{"compound": "rhombohedral KIO3", "space_group": "R3m", "method": "HSEsol", "volume per atom [Å^3/atom]": 17.2, "experiment": "KIO3 (P1): volume = 17.78 Å³/atom (diffraction)"}
{"compound": "La2S3", "space_group": "Pnma", "method": "DFT-HSE06", "calculated E_gap [eV]": 1.74, "experiment": "La2S3 (phase not stated): band gap = 2.91 eV"}
{"compound": "perovskite BaZrS3", "space_group": "Pnma", "method": "r²SCAN+rVV10", "binding energy per atom relative to free atoms [eV/atom]": 5.65}
{"compound": "zincblende GaN", "space_group": "F-43m", "method": "r²SCANh", "remark": "without LO-TO splitting", "highest phonon wavenumber at q = 0 (without LO–TO splitting) [cm⁻¹]": 555, "experiment": "highest zone-centre phonon = 552 cm⁻¹"}
{"compound": "tetragonal SrC2", "space_group": "I4/mmm", "method": "HSE06+D3", "volume per atom [Å^3/atom]": 18.4, "experiment": "volume = 19.09 Å³/atom (diffraction)"}
{"compound": "Bi2MnTe4", "space_group": "R-3m", "method": "RPBE", "remark": "it relaxed far from the starting structure; without LO-TO splitting", "highest phonon wavenumber at q = 0 (without LO–TO splitting) [cm⁻¹]": 143}
{"compound": "orthopyroxene-type MnGeO3", "method": "HSE06+D3", "remark": "D3 may have made this false; near a switch in D3", "characteristic Debye temperature Θ [K]": 452, "experiment": "Debye temperature = 230 K (orthopyroxene (enstatite type), calorimetric, from heat capacity between 15.6 and 29 K)"}
{"compound": "Sr3Cu2Sc2O5S2", "space_group": "I4/mmm", "method": "DFT-HSE06", "lattice constant a [Å]": 4.066, "unit cell dimension c [Å]": 26.049, "experiment": "a = 4.076, c = 25.985 Å (diffraction)"}
{"compound": "honeycomb Li2IrO3", "method": "SCAN", "E_form [eV/atom]": -1.57}
{"compound": "LiMgVO4", "space_group": "Cmcm", "method": "r²SCAN+D4", "E_form [eV/atom]": -2.77}
{"compound": "hcp Mg", "space_group": "P63/mmc", "method": "MS2", "K0 [GPa]": 39, "experiment": "bulk modulus = 36.9 GPa (hexagonal, single crystal, 0 K, Reuss value from single-crystal elastic constants)"}
{"compound": "rutile GeO2", "space_group": "P42/mnm", "method": "MS2", "lattice constant a [Å]": 4.405, "unit cell dimension c [Å]": 2.862, "experiment": "a = 4.395, c = 2.852 Å (argutite (tetragonal))"}
{"compound": "BaMnF4", "space_group": "Cmc21", "method": "BLYP", "volume per atom [Å^3/atom]": 17.1, "experiment": "volume = 15.93 Å³/atom (245 K, diffraction)"}
{"compound": "BaTm2CuO5", "space_group": "Pnma", "method": "revPBE+D3", "remark": "in its own antiferromagnetic order; 4f moments left out", "magnetization M [Bohr magnetons per atom]": 0.00}
{"compound": "hcp Dy", "space_group": "P63/mmc", "method": "SCAN", "remark": "4f moments left out", "spin moment at the Dy site [μ_B]": 0.11, "experiment": "ordered moment = 9.5 μB (for Dy, same in ferromagnetic and helical states, neutron diffraction)"}
{"compound": "delafossite CuAlO2", "space_group": "R-3m", "method": "revPBE", "E_form [eV/atom]": -1.91}